Calculated properties

With r2SCAN+rVV10, we obtain for LaCoSi3 (I4mm, No. 107) a V/N of 16.6 A^3/atom.

With DFT-PBEsol, we obtain for La31Cr (Pm-3m, No. 221) a V/N of 32.9 A^3/atom.

With DFT-r2SCAN, we obtain for CoRu3 (P-6m2) a V/N of 12.9 A^3/atom.

Calculations on Zn8Ti7RuN16 (P1, No. 1) (no spin) with r2SCANh yield a V/N of 11.9 A^3/atom.

Calculations on Sr7Ti6Ir2MoO24 (P1) with DFT-r2SCAN yield a V/N of 12.0 A^3/atom.

With r2SCAN+rVV10, we obtain for tin(IV) bromide (SnBr4) (P2_1/c, No. 14) a V/N of 35.5 A^3/atom. In experiments on it, the volume is 38.96 Å³/atom (diffraction).

Calculations on CaMg6O(AsO4)4 (R-3m) with DFT-r2SCAN yield a V/N of 11.4 A^3/atom.

With r2SCAN+rVV10, we obtain for KLiSe (P4/nmm, No. 129) a V/N of 23.9 A^3/atom. As measured, KLiSe (P4/nmm) has a volume of 24.62 Å³/atom (diffraction).

With DFT-r2SCAN, we obtain for HoTi2Al4 (I4/mmm, No. 139) a V/N of 18.2 A^3/atom.

With DFT-r2SCAN, we obtain for TiCoGe (P-62m) a V/N of 13.7 A^3/atom.

Calculations on HgCd4Ga2Se8 (I-4m2, No. 119) with r2SCAN+rVV10 yield a V/N of 27.0 A^3/atom.

Calculations on Al32Sb16P15N (I-4, No. 82) with HSEsol yield a V/N of 23.6 A^3/atom.